Compound  Symmetry  Case  observed  Method  Remark  Result
Au (gold)  Im-3m, #229  (0 0 1) slab, film thickness 14.9 Å  Au (Fm-3m): mean surface energy = 1.4 J/m² (solid-vapor)  PET-MAD-S 1.6 (machine-learned potential)  -  surface energy 1.22 J/m2
TaGeSi  P3212  (0001) surface, 13.3 Å film  bulk TaGeSi (phase not stated): band gap = 0 eV (metallic, no gap)  DFT (PBEsol)  -  calculated band gap 0.00 eV
W2MoSi6  Immm, #71  point defect Ge_Si (next to 2 Mo, 5 Si and 3 W), 16.7% Ge substitution  -  LAK  -  density of states within about 0.4 eV of the Fermi level 0.101 states/eV per atom
graphite (carbon)  P63/mmc, #194  nanosheet, 5-layer  C (graphene monolayer, P63/mmc): work function = 4.65 eV (monolayer, ultraviolet photoemission spectroscopy)  r2SCAN+rVV10  -  work function 4.33 eV
ScHO2  Cmc21, #36  point defect N_O (3-fold site), 25% N substitution  -  r2SCAN+D3(BJ)  -  net spin moment of the cell 1 μB
SrCd2P2  C2/m, #12  -  -  PET-MAD-S 1.6 (machine-learned potential)  -  highest zone-centre vibration of the computed cell 279.4 cm⁻¹
Hf3TiC2N2  R3m, #160  neutral point defect V_Hf (site 3 of 3), 32-atom host supercell, chemical potentials taken from the elemental phases  -  DFT (PBEsol)  -  formation energy 5.76 eV
anti-CdI2-type tantalum hemicarbide  -  (10-10) slab, film thickness 16.1 Å  -  DFT (PBEsol)  -  density of states within about 0.2 eV of the Fermi level 0.585 states/eV per atom
MnRh  Pm-3m  -  -  DFT (PBE)  doubtful  mean Fermi velocity 3.588 10⁵ m/s
TaNiAl2  I-4m2, #119  (1 0 0) slab, film thickness 3.8 Å  -  DFT-LDA  doubtful  density of states within about 0.2 eV of the Fermi level 0.540 states/eV per atom
Ge2SiN4  P21/m  (010) surface, 6.0 Å film  -  PET-MAD-S 1.6 (machine-learned potential)  -  surface energy 2.41 J/m2
BaSrTiHfO6  I-4, #82  -  -  RPBE  doubtful: it includes the strain energy of another functional's geometry  energy of mixing from Sr2TiHfO6 and Ba2TiHfO6 in the I4/m structure 8.848 meV/atom